- Cd2HgS2Te in P3m1: DFT-PBEsol volume per atom 27.8 Å³ per atom
- Ag4Ge2STe5 in Cm: DFT-r2SCAN volume per atom 29.6 Å³ per atom
- I4K2Te in I4/mmm: DFT-r2SCAN volume per atom 45.1 Å³ per atom
- KRhSe2 in R-3m: DFT (LDA) volume per atom 21.5 Å³ per atom
- AlInO3 in R3c: DFT-r2SCAN volume per atom 10.2 Å³ per atom
- wurtzite CdSe in P63mc, +1% biaxial strain in the (10-10) plane: DFT-r2SCAN volume per atom 29.1 Å³ per atom; vs experimental value: unstrained CdSe (P63mc): volume = 28.05 Å³/atom (diffraction)
- B2 CoTi: DFT-PBEsol volume per atom 12.7 Å³ per atom
- S2Te in R-3m, +1.2% uniaxial strain along [11-20]: HSE06+D3 volume per atom 25.4 Å³ per atom
- Cd2Cs4SSe3 in Cm: r2SCAN+D3(BJ)-ATM volume per atom 37.3 Å³ per atom
- AgCu in Pm-3m: vdW-DF-cx volume per atom 14.3 Å³ per atom
- ε-NTa in P-62m, +1.6% biaxial strain in the (0001) plane: r2SCAN+D3(BJ)+SOC volume per atom 11.5 Å³ per atom; vs experimental value: unstrained NTa (P-62m): volume = 11.34 Å³/atom (diffraction)
- CsKS in P4/nmm: DFT-HSE06 volume per atom 36.5 Å³ per atom